First-principles data

Calculations on a (11-20)-oriented surface of SrCoO6At (space group P312, trigonal) (film thickness 5.2 Å) with DFT (PBEsol) yield an electron affinity χ of 5.26 eV.
Calculations on a (10-10)-oriented surface of RbAgF2 (space group R-3m, rhombohedral) (film thickness 4.7 Å) with HSE06 hybrid DFT yield an electron affinity χ of 2.14 eV.
With GAM, we obtain for a 2D slab of AsP an electron affinity χ of 3.75 eV.
Calculations on the (11-20) surface of Mg2Zn3SSe4 (space group R3m) (8.0 Å film) with DFT (PBEsol) yield an electron affinity χ of 3.67 eV.
With HISS, we obtain for a 2D slab of Mo3S2Se3Te (space group Cm, monoclinic) (2 monolayers) (remark: doubtful) an electron affinity χ of 3.59 eV.
Calculations on a (110)-oriented surface of wolframite-type scandium orthoniobate (space group P2/c, monoclinic) (film thickness 11.0 Å) with HSE06 hybrid DFT yield an electron affinity χ of 2.98 eV.
With DFT-LDA, we obtain for the (11-20) surface of InAl3PAs3 (space group P3m1) (10.1 Å film) an electron affinity χ of 4.00 eV.
Calculations on a (001)-oriented surface of barium triselenide (BaSe3) (space group Cmcm, orthorhombic) (film thickness 11.7 Å) with r2SCAN+D4 yield an electron affinity χ of 3.86 eV.
With DFT (PBEsol), we obtain for the (111) surface of Mg8SiSn3 (space group Pm-3m) (3.8 Å film) an electron affinity χ of 3.24 eV.
Calculations on a 2D slab of SnPtS3Se (space group Cm, monoclinic) (2 monolayers) with r2SCAN-L (remark: doubtful) yield an electron affinity χ of 4.85 eV.
With HISS, we obtain for a (100)-oriented surface of CdHg2Se2Te (space group Cmc21, orthorhombic) (film thickness 19.8 Å) an electron affinity χ of 4.64 eV.
Calculations on a (010)-oriented surface of Ba2GeNAs (space group P21/m, monoclinic) (film thickness 10.4 Å) with DFT-LDA yield an electron affinity χ of 2.55 eV.
With r2SCAN meta-GGA, we obtain for a (11-20)-oriented surface of MgCdS2 (space group R3m, rhombohedral) (film thickness 4.1 Å) an electron affinity χ of 3.39 eV.
Calculations on the (100) surface of Cs2PbCl2At2 (space group I4/mmm) (14.1 Å film) with mBEEF yield an electron affinity χ of 2.77 eV.
With rVV10, we obtain for a sheet of W2S3Te (space group Cm) (2 layers) (remark: doubtful) an electron affinity χ of 5.35 eV.
With DFT (PBEsol), we obtain for the (100) surface of LaCuS2 (space group Pnma) (14.3 Å film) an electron affinity χ of 3.38 eV.
With OFR2, we obtain for a sheet of MoTe2 (space group P-6m2) (2 layers) an electron affinity χ of 3.82 eV. As measured, MoTe2 (P63/mmc) has an electron affinity of 4.14 eV (film, 5.6 nm, UPS valence edge combined with the Tauc gap).
Calculations on a 2D slab of Sr2SnI6 (space group C2/m, monoclinic) (1 monolayer) with DFT-LDA yield an electron affinity χ of 3.83 eV.
Calculations on a (100)-oriented surface of In3Al2PAs4 (space group Imm2, orthorhombic) (film thickness 8.3 Å) with r2SCAN+D3(BJ) yield an electron affinity χ of 3.96 eV.
With WC, we obtain for a (11-20)-oriented surface of YScCS (space group R3m, rhombohedral) (film thickness 3.6 Å) an electron affinity χ of 1.90 eV.
With PBEsol+SOC, we obtain for a 2D slab of PdN2O6 an electron affinity χ of 5.46 eV.
With r2SCAN meta-GGA, we obtain for tellurium substituting for bromine (Te_Br) (next to 3 Pb) in a sheet of CaPb2Br6 (on 1 of 18 sublattice sites) (remark: doubtful) an electron affinity χ of 6.17 eV.
With r2SCAN+SOC, we obtain for a (010)-oriented surface of Sc3AsTe3 (space group P21/m, monoclinic) (film thickness 9.9 Å) an electron affinity χ of 4.94 eV.
With HSE06 hybrid DFT, we obtain for a (010)-oriented surface of Ba2CaF6 (space group Immm, orthorhombic) (film thickness 5.9 Å) an electron affinity χ of 1.81 eV.